{"formula": "trigonal AsS₂", "sg": "P3̄m1", "xc": "DFT (LDA)", "cell volume per atom [Å³ per atom]": 18.9}
{"formula": "monoclinic As₈Ga₃In₅", "sg": "C2/m", "xc": "hybrid DFT (HSE06)", "cell volume per atom [Å³ per atom]": 21.4}
{"formula": "tetragonal CoGaNi₂", "sg": "P4/mmm", "case": "-1% biaxial strain in the (001) plane", "xc": "AM05", "cell volume per atom [Å³ per atom]": 10.9}
{"formula": "Cs4F3Br", "sg": "Pmmm", "xc": "SOGGA11", "cell volume per atom [Å³ per atom]": 47.3}
{"formula": "Co3NiCu2", "sg": "P4mm", "case": "+0.5% biaxial strain in the (001) plane", "xc": "PET-OMat-S (machine-learned potential)", "cell volume per atom [Å³ per atom]": 11.2}
{"formula": "B11 AuTi", "sg": "P4/nmm", "case": "+2% biaxial strain in the (001) plane", "measured": "unstrained AuTi (Pm-3m): volume = 17.23 Å³/atom (diffraction)", "xc": "BEEF-vdW", "cell volume per atom [Å³ per atom]": 17.7}
{"formula": "trigonal HfN₃NbTa", "sg": "P3m1", "xc": "DFT-PBEsol", "cell volume per atom [Å³ per atom]": 10.8}
{"formula": "orthorhombic AlIn₇P₈", "sg": "Pmm2", "xc": "DFT-PBEsol", "cell volume per atom [Å³ per atom]": 20.5}
{"formula": "trigonal Br₆CsGeSb", "sg": "P312", "xc": "hybrid DFT (HSE06)", "cell volume per atom [Å³ per atom]": 41.9}
{"formula": "tetragonal Ge₂MnPtSr", "sg": "I4̄m2", "xc": "DFT-PBEsol", "cell volume per atom [Å³ per atom]": 19.0}
{"formula": "orthorhombic C₈H₄Cr₂Se₈P₂", "sg": "Cmce", "xc": "r2SCAN+rVV10", "cell volume per atom [Å³ per atom]": 22.7}
{"formula": "Ba2NiAg3Si2", "sg": "P3m1", "case": "at 2 GPa", "xc": "hybrid DFT (HSE06)", "cell volume per atom [Å³ per atom]": 23.3}